Compound, Symmetry, System, experiment, Method, Remark, top zone-centre optical mode [1/cm]
orthorhombic TaNb₂VN₄, Pmm2, -, -, PBEsol, without LO-TO splitting, 622
monoclinic RbCsAg₃AuSb₂, Cm, -, -, r2SCAN, without LO-TO splitting, 240
monoclinic Ag₃HfF₇, Cm, -, -, LC-ωPBE, without LO-TO splitting, 552
zinc-blende ZnO, -, -, "ZnO (P63mc): highest zone-centre phonon 552 cm⁻¹ (the silent B1 mode, at 10 K, by inelastic neutron scattering, on a single crystal)", PBEsol, without LO-TO splitting, 385
monoclinic ordered In₀.₂₅Ga₀.₇₅P₀.₇₅Sb₀.₂₅, Pm, -, -, r2SCAN, without LO-TO splitting, 347
orthorhombic Ba₂Rh₂Zn, Immm, -, -, PET-OMat-S (machine-learned potential), without LO-TO splitting, 208
Hf2WPd, P4/mmm, +4.5% uniaxial strain along [110], -, HSE06, without LO-TO splitting, 168
orthorhombic silver aluminate, -, -, "AgAlO2 (3-layer polytype, R-3m): highest zone-centre phonon 711 cm⁻¹ (powder, Raman)", PBEsol, without LO-TO splitting, 844
Ca2SiO4, Pbam, -, -, r2SCAN, without LO-TO splitting, 881
tetragonal LaScP₂, P4/mmm, -, -, PBEsol, without LO-TO splitting, 324
hexagonal ordered Ba₀.₅Ca₀.₅Se, P6₃/mmc, -, -, MACE-MPA-0 (machine-learned potential), without LO-TO splitting, 218
tetragonal SrMg₂P₂, I4/mmm, -, -, SOGGA11, without LO-TO splitting, 345
tetragonal RuPt, P4/mmm, "+4.5% shear, axes [100] and [001]", -, GAM, without LO-TO splitting, 222
tetragonal Bi₂GeS, I4̄2d, -, -, PET-MAD-S 1.6 (machine-learned potential), without LO-TO splitting, 199
tetragonal Fr₂RbH₃, I4/mmm, -1% (100) biaxial strain, -, PBEsol, without LO-TO splitting, 647
MgCdZn2S4, I-42m, +1.5% uniaxial strain along [110], -, r2SCAN, without LO-TO splitting, 368